DFT results

InAuPdSn (space group P3m1)
functional: r2SCAN
remark: without LO-TO splitting
ω_max(Γ): 181 cm^-1

VWSi (space group F-43m)
functional: PBEsol
net magnetization: 0.3 Bohr magnetons per atom

LaPb3 (space group Pm-3m), at p = 8 GPa
functional: PBEsol
remark: doubtful
average band velocity magnitude at EF: 5.740 10⁵ m/s

zinc-blende GaP (space group F-43m)
functional: SCAN
hole effective mass (harmonic mean over directions): 0.217 m_0
experiment: hole mass 0.67 m_e (sphalerite)

SrAl2Ga2 (space group P-3m1)
functional: PBEsol
heat of formation: -0.2 eV atom⁻¹

WHfSi (space group I4mm)
functional: PBEsol
V/N: 16 Å^3/atom

fluorite-type PtGa2
functional: PBEsol
remark: doubtful
room-temperature resistivity: 11 μΩ·cm
experiment: resistivity 19.05 μΩ cm (single crystal, 293 K, four-probe)

alpha-Mg3Sb2, at p = 2 GPa
functional: LDA
remark: without LO-TO splitting
ω_max(Γ): 261 cm^-1